Calculations on ordered MgSe$_{0.5}$S$_{0.5}$ (space group P4/nmm, tetragonal) (superlattice with a 2 + 2 repeat) with GGA-PBE yield a V/N of 19.9 Å^3/atom. With PBE+D3(BJ), we obtain for Zn2SeTe (space group P3m1) a V/N of 25.5 Å^3/atom. Calculations on CdHgZn$_{2}$Se$_{4}$ (space group P3m1, trigonal) (superlattice with a 2 + 2 repeat) with GGA-PBE yield a V/N of 26.9 Å^3/atom. Calculations on HfZrBr$_{3}$Cl$_{3}$ (space group P-62m, hexagonal) (superlattice with a 2 + 2 repeat) with rev-vdW-DF2 yield a V/N of 28.4 Å^3/atom. With GGA-PBEsol, we obtain for ordered Mg$_{0.5}$Hg$_{0.5}$Te (space group P3m1, trigonal) a V/N of 34.1 Å^3/atom. With GGA-PBEsol, we obtain for CuAgPdSn (space group P21) (2 + 2 superlattice) a V/N of 15.9 Å^3/atom. With GGA-PBE, we obtain for Sc$_{4}$AlGaN$_{6}$ (space group Pmmm, orthorhombic) (superlattice with a 1 + 1 repeat) a V/N of 10.8 Å^3/atom. Calculations on anatase HfO2 (space group I41/amd) with PET-OMat-S (machine-learned potential) yield a V/N of 14.1 Å^3/atom. Experimentally, HfO2 (P21/c) has a volume of 11.53 Å³/atom (diffraction). With r²SCAN, we obtain for SnPbSeTe (space group P4/mmm, tetragonal) a V/N of 31.3 Å^3/atom. With SevenNet-0 (machine-learned potential), we obtain for Ga$_{2}$AlInSb$_{4}$ (space group Pmm2, orthorhombic) (superlattice with a 2 + 2 repeat) a V/N of 31.7 Å^3/atom. With MACE-MPA-0+D3(BJ) (machine-learned potential), we obtain for HfSiC$_{2}$ (space group P6$_{3}$mc, hexagonal) a V/N of 13.2 Å^3/atom. Calculations on TaNbAsP (space group Pmm2, orthorhombic) (superlattice with a 1 + 1 repeat) with GGA-PBE yield a V/N of 16.8 Å^3/atom. With MACE-MPA-0 (machine-learned potential), we obtain for Al2AsP (space group P-4m2) (4 + 4 superlattice) a V/N of 22.0 Å^3/atom. Calculations on TaWSiGe (space group Pmm2, orthorhombic) (superlattice with a 2 + 2 repeat) with MACE-MPA-0 (machine-learned potential) (remark: doubtful: it relaxed to a cell whose proportions differ from the given one's by over 8%) yield a V/N of 16.0 Å^3/atom. Calculations on gamma-MoNi$_{3}$ with GGA-PBE yield a V/N of 11.9 Å^3/atom. In the lab, MoNi3 (Pmmn) shows a volume of 11.90 Å³/atom (diffraction). Calculations on α-wolfram with GGA-PBE yield a V/N of 16.2 Å^3/atom. Experimentally, it has a volume of 15.85 Å³/atom (298 K, diffraction).